compound & symmetry & case & method & remark & result & observed \\
\hline
L12 GaPt$_3$ & - & - & BLYP & - & cell volume per atom 16 Å^3/atom & GaPt3 (P4/mbm): volume 14.76 Å³/atom (diffraction) \\
manganese(IV) oxide & Fm-3m & - & DFT-HSE06 & - & calculated E$_{gap}$ 0.0 eV & MnO2 (phase not stated): band gap 0.25 eV \\
Hg3SeTe2 & P-3m1 & on the lattice of Pb3SeTe2 & DFT-PBEsol & - & mean distance to the closest neighbouring atom 3.130 Å; average Hg-site bond length (6 nearest neighbors) 3.165 Å & - \\
RbZn$_2$AsS & I$\bar{4}$m2 & - & PBE+D3(BJ)+U & - & cell volume per atom 26 Å^3/atom & - \\
K2PdBr4 & P4/mmm & on the lattice of K2PdCl4 & DFT-PBEsol & - & mean distance to the closest neighbouring atom 2.644 Å; average distance from the Br site to its first coordination shell 2.419 Å & - \\
MoLaP$_3$ & Ama2 & - & SevenNet-0 (machine-learned potential) & doubtful: it relaxed to a cell whose proportions differ from the given one's by over 8%; without LO-TO splitting & highest-frequency Γ mode without LO–TO splitting 388 cm^-1 & - \\
SnS2 & - & sheet, +0.8% uniaxial strain along a shortest lattice vector & DFT-PBE & - & calculated direct band gap 1.794 eV & - \\
Ni2CuSb & Fm-3m & - & DFT-r2SCAN & - & density of states within about 0.2 eV of the Fermi energy 0.496 states/eV per atom; average Fermi velocity 6.416 10⁵ m/s & - \\
manganese germanium nitride & P3m1 & (0001)-plane biaxial strain: +2% & DFT-PBE & not the ground state; doubtful & density of states within about 0.2 eV of the Fermi energy 0.598 states/eV per atom; spin polarization near the Fermi level 8.46 %; total energy per atom referenced to zero strain 0.990 meV atom⁻¹ & - \\
lead metaantimonate & R-3m & 3 GPa & DFT-r2SCAN & - & cell volume per atom 13 Å^3/atom & PbSb2O6 (P-31m) at ambient pressure: volume 14.49 Å³/atom (diffraction) \\
TiSi$_4$C$_5$ & R3m & (0001)-plane biaxial strain: +1% & GFN1-xTB (tight binding) & - & calculated direct band gap 0.930 eV & - \\
RbCdScN2 & P-4m2 & - & DFT (LDA) & - & bulk modulus K 56 GPa & - \\
Cu$_2$NaBr$_3$ & Cmcm & - & MACE-MPA-0 (machine-learned potential) & without LO-TO splitting & highest-frequency Γ mode without LO–TO splitting 196 cm^-1 & - \\
HfSSe & - & sheet, +1.6% uniaxial strain along the shortest lattice vector & DFT-PBE & without LO-TO splitting & highest-frequency Γ mode without LO–TO splitting 303 cm^-1 & - \\
ditantalum pentoxide & I4/mmm & - & HSEsol & - & calculated E$_{gap}$ 3.0 eV & Ta2O5 (phase not stated): band gap 3.85 eV (crystalline) \\
ThMoB4 & Cmmm & - & DFT-PBEsol & without LO-TO splitting & highest-frequency Γ mode without LO–TO splitting 874 cm^-1 & - \\
AlGaInN$_3$ & P3m1 & - & PET-MAD-S 1.6 (machine-learned potential) & - & lowest ω$_{opt}$(Γ) (< 0 if imaginary) 59.32 cm^-1 & - \\
ordered Mg$_{0.2}$Cd$_{0.2}$Zn$_{0.6}$Te & R3m & - & DFT-PBEsol & - & formation enthalpy -0.5 eV atom⁻¹ & - \\
PbHgPt & Imma & - & PET-OMat-S (machine-learned potential) & - & bulk modulus K 69 GPa & - \\
ordered InTe$_{0.5}$Se$_{0.5}$ & R3m & - & PBE+D3(BJ) & - & G$_{Hill}$ 13.49 GPa; polycrystalline Young's modulus (Hill) 34.39 GPa; elastic stiffness c11 56.19 GPa; elastic stiffness c12 17.83 GPa; elastic stiffness c13 14.13 GPa; elastic stiffness c33 33.22 GPa & - \\
rock-salt chromium(III) nitride & - & - & DFT-r2SCAN & not the ground state & average Fermi velocity 2.783 10⁵ m/s; spin polarization near the Fermi level 72.93 %; highest spin magnetic moment among all atomic sites 2.870 μB & ordered moment 2.4 μB (for Cr, in the orthorhombic phase below the Néel point, by neutron diffraction) \\
ordered W$_{0.25}$Mo$_{0.75}$O$_3$ & - & sheet, -1% in-plane biaxial strain & DFT-PBE & doubtful & EA 7.0 eV & - \\
NiPtCoMn & Imma & (001)-plane biaxial strain: -3% & MACE-MPA-0 (machine-learned potential) & - & total energy per atom referenced to zero strain 32.89 meV atom⁻¹; average in-plane stress (tensile positive) -13.98 GPa & - \\
Ti$_2$NbZrSi$_4$ & Pmmm & - & PET-OMat-S (machine-learned potential) & - & formation enthalpy -0.5 eV atom⁻¹ & - \\
CsCl-type RuSc & - & 8 GPa & DFT-PBEsol & - & density of states within about 0.2 eV of the Fermi energy 0.859 states/eV per atom; average Fermi velocity 5.443 10⁵ m/s; temperature of fusion (T$_{fus}$) 2270 K & RuSc (B2, Pm-3m) at ambient pressure: melting point 2473 K \\
Al$_2$Cr$_2$MoNbC$_2$ & P3m1 & - & DFT-PBE & - & density of states within about 0.2 eV of the Fermi energy 0.595 states/eV per atom & - \\
Ni$_7$CoSiGe$_7$ & Cm & (100)-plane biaxial strain: +1.5% & PET-OMat-S (machine-learned potential) & - & cell volume per atom 14 Å^3/atom & - \\
boron nitride & P-6m2 & (0001)-plane biaxial strain: -1% & rev-vdW-DF2 & - & a-axis length 2.487 Å; unit cell dimension c 6.515 Å; theoretical density 2.362 g cm⁻³; mean distance to the closest neighbouring atom 1.436 Å; shortest bond length from B to its first coordination sphere 1.436 Å; longest B bond length in the first coordination shell 1.436 Å & unstrained BN (cubic, F-43m): density 3.49 g/cm³ (polycrystal, compact pressed at 2440 C, no residual graphitic BN, water immersion); unstrained BN (α, hexagonal, P-6m2): a = 2.504, c = 6.661 Å \\
Ba8As4OH2 & I4/mmm & +1% uniaxial strain along [001] & DFT-PBEsol & - & total energy per atom referenced to zero strain 0.682 meV atom⁻¹; longitudinal stress in uniaxial tension (+) or compression (−) 0.729 GPa & - \\
L12 TaCo3 & Pm-3m & - & DFT-r2SCAN & - & lowest ω$_{opt}$(Γ) (< 0 if imaginary) 176.1 cm^-1 & - \\
PdPtFeMn & Pmmm & 5 GPa & DFT-PBE & - & density of states within about 0.4 eV of the Fermi energy 0.787 states/eV per atom; highest spin magnetic moment among all atomic sites 3.373 μB & - \\
Sn2GeSi & R3m & - & DFT-PBEsol & - & cell volume per atom 28 Å^3/atom & - \\